{"formula": "TiNbSe4", "sg": "P2/m", "case": "-1% biaxial strain in the (001) plane", "xc": "HSE06+D3(BJ)", "remark": "without LO-TO splitting", "highest Γ-point phonon frequency [cm⁻¹]": 347}
{"formula": "HfNb2TaC4", "sg": "P2/m", "xc": "DFT (PBEsol)", "density of electronic states g(E) within roughly 0.2 eV on either side of the Fermi level [states/eV per atom]": 0.335, "G_H [GPa]": 215.3, "polycrystalline Young's modulus (Hill) [GPa]": 524.0, "Poisson's ratio ν_H in the Hill approximation": 0.217, "polycrystalline longitudinal elastic wave velocity v_l [km/s]": 7.378, "shear sound speed (polycrystalline) [km/s]": 4.436}
{"formula": "TeO3", "sg": "Pnna", "xc": "r2SCAN+D3(BJ)", "remark": "doubtful: it includes the strain energy of another functional's geometry", "ΔE_f [eV atom⁻¹]": -0.93, "measured": "TeO3 (R-3c): formation enthalpy = -348 kJ/mol (298 K)"}
{"formula": "Sc2Br4ICl", "sg": "Cm", "xc": "r2SCAN+D3(BJ)", "atomic volume [Å3/atom]": 31.3}
{"formula": "Zr3Cu4Ge2", "sg": "P-62m", "xc": "DFT (r2SCAN)", "remark": "doubtful", "intrinsic resistivity at 300 K [micro-ohm cm]": 78.9}
{"formula": "tantalum(V) oxide", "sg": "Cmmm", "case": "+5.4% shear strain between [100] and [010]", "xc": "hybrid DFT (HSE06)", "computed min. direct gap [eV]": 4.455, "measured": "unstrained Ta2O5 (Amm2): band gap = 4.0 eV (powder, diffuse reflectance)"}
{"formula": "wurtzite boron monophosphide", "sg": "P63mc", "case": "+1.5% biaxial strain in the (11-20) plane", "xc": "hybrid DFT (HSE06)", "remark": "without LO-TO splitting", "highest Γ-point phonon frequency [cm⁻¹]": 828, "measured": "unstrained BP (zinc blende, F-43m): highest zone-centre phonon = 794 cm⁻¹ (300 K, Raman scattering)"}
{"formula": "Al4P3Sb", "sg": "Amm2", "case": "-2.4% uniaxial strain along [100]", "xc": "hybrid DFT (HSE06)", "computed electronic band gap [eV]": 0.67}
{"formula": "thortveitite-type scandium pyrosilicate", "case": "-3% biaxial strain in the (100) plane", "xc": "mBEEF", "atomic volume [Å3/atom]": 11.3, "measured": "unstrained Sc2Si2O7 (C2/m): volume = 11.47 Å³/atom (diffraction)"}
{"formula": "cubic antiperovskite Ca3GeO", "sg": "Pm-3m", "case": "-0.75% uniaxial strain along [001]", "xc": "MS2", "computed min. direct gap [eV]": 0.172, "measured": "Ca3GeO (Imma): optical gap = 0.8 eV (from a Tauc plot for a direct gap, at room temperature, by diffuse reflectance, on a pressed powder)"}
{"formula": "9R-BaRuO3", "sg": "R-3m", "case": "-1.2% uniaxial strain along [11-20]", "xc": "r2SCAN+SOC", "remark": "doubtful: the average over energy may be far from the value at the Fermi level itself, and can even change the other way", "density of electronic states g(E) within roughly 0.4 eV on either side of the Fermi level [states/eV per atom]": 0.577}
{"formula": "face-centered cubic metallic lead", "xc": "WC", "density of electronic states g(E) within roughly 0.4 eV on either side of the Fermi level [states/eV per atom]": 0.484}
{"formula": "Cd5Al3", "sg": "P4/mmm", "xc": "DFT (PBEsol)", "computed electronic band gap [eV]": 0.00}
{"formula": "Au3Ge", "sg": "Pm-3m", "xc": "hybrid DFT (HSE06)", "remark": "doubtful", "⟨v_F⟩ [10⁵ m/s]": 10.66}
{"formula": "MgHgS2", "sg": "I-42d", "xc": "r2SCAN-L", "ΔE_f [eV atom⁻¹]": -0.87}
{"formula": "copper aluminum sulfide", "sg": "P63/mmc", "xc": "GW (G0W0@LDA)", "computed min. direct gap [eV]": 2.611, "measured": "CuAlS2 (chalcopyrite, I-42d): band gap = 3.5 eV (direct)"}
{"formula": "wurtzite magnesium telluride", "case": "+4.5% shear strain between [11-20] and [1-100]", "xc": "revPBE0", "computed electronic band gap [eV]": 3.95, "measured": "unstrained MgTe (β, wurtzite, P63mc): band gap = 3.49 eV (direct)"}
{"formula": "Sn3SiGe4", "sg": "Amm2", "case": "-0.5% biaxial strain in the (100) plane", "xc": "DFT (r2SCAN)", "remark": "without LO-TO splitting", "highest Γ-point phonon frequency [cm⁻¹]": 346}
{"formula": "In3Al2As5", "sg": "R3m", "case": "at 1 GPa", "xc": "DFT (PBEsol)", "atomic volume [Å3/atom]": 25.6}
{"formula": "NbMo2Si6", "sg": "C222", "case": "+2% biaxial strain in the (001) plane, other dimensions held", "xc": "rMS-RPBEl", "computed electronic band gap [eV]": 0.00}
{"formula": "CuAg3O2", "sg": "C2/m", "xc": "DFT (r2SCAN)", "remark": "doubtful: the cell and its end members may not have kept one structure", "alloy formation enthalpy from the Cmcm parent compounds Cu2O and Ag2O [meV/atom]": -47.25}
{"formula": "BaCaCd2Ag2", "sg": "P-3m1", "xc": "hybrid DFT (HSE06)", "atomic volume [Å3/atom]": 29.1}
{"formula": "Mo2RuNi", "sg": "P4/mmm", "xc": "r2SCAN+rVV10", "atomic volume [Å3/atom]": 13.6}
{"formula": "BeHgZn2Te4", "sg": "P-4m2", "xc": "DFT (PBEsol)", "directionally averaged hole effective mass (harmonic mean) [m_0]": 0.175, "G_H [GPa]": 23.13, "polycrystalline Young's modulus (Hill) [GPa]": 60.18, "elastic tensor component C11 [GPa]": 85.15, "elastic tensor component C12 [GPa]": 24.15}
{"formula": "Cu2InBTe2Se2", "sg": "P1", "xc": "PET-MAD-S 1.6 (machine-learned potential)", "ΔE_f [eV atom⁻¹]": -0.22}
{"formula": "Sn4Ge7Si", "sg": "P3m1", "xc": "GAM", "density of electronic states g(E) within roughly 0.4 eV on either side of the Fermi level [states/eV per atom]": 0.145}
{"formula": "In2Ga2Al3Sb7", "sg": "R3m", "xc": "DFT (PBEsol)", "frequency of the lowest Γ-point optical mode (negative values denote imaginary frequencies) [cm⁻¹]": 23.79, "lattice thermal conductivity (κ_xx + κ_yy + κ_zz)/3 at 300 K [W/(m·K)]": 10.44, "in-plane (⊥ c) lattice thermal conductivity at 300 K [W/(m·K)]": 12.14, "c-axis lattice thermal conductivity at 300 K [W/(m·K)]": 7.031, "average lattice thermal conductivity of the isotopically pure crystal at 300 K [W/(m·K)]": 10.56}
{"formula": "Cu2Ga2STe3", "sg": "C2", "xc": "DFT (r2SCAN)", "remark": "doubtful", "static relative permittivity": 13.1}
{"formula": "SrRhNiGa2", "sg": "I-4m2", "xc": "LDA (VWN)", "computed electronic band gap [eV]": 0.00}
{"formula": "antiperovskite Sr3SnO", "xc": "DFT-LDA", "ΔE_f [eV atom⁻¹]": -1.73}
{"formula": "scandium monotelluride", "sg": "P-6m2", "xc": "DFT (PBEsol)", "computed electronic band gap [eV]": 0.00}
{"formula": "rubidium hexafluorotantalate(V)", "sg": "Fm-3m", "case": "+2% uniaxial strain along [001], other dimensions held", "xc": "DFT (r2SCAN)", "frequency of the lowest Γ-point optical mode (negative values denote imaginary frequencies) [cm⁻¹]": 16.14, "average ε_∞": 1.642, "n_∞ (orientational average)": 1.281, "double refraction (n_e − n_o)": -0.002}